C6H8N4S (C2/c): theory against experiment

Volume. Calculations give 9.33 Å³/atom with r²SCAN+rVV10. Experiment gives 9.95 Å³/atom (293 K, diffraction).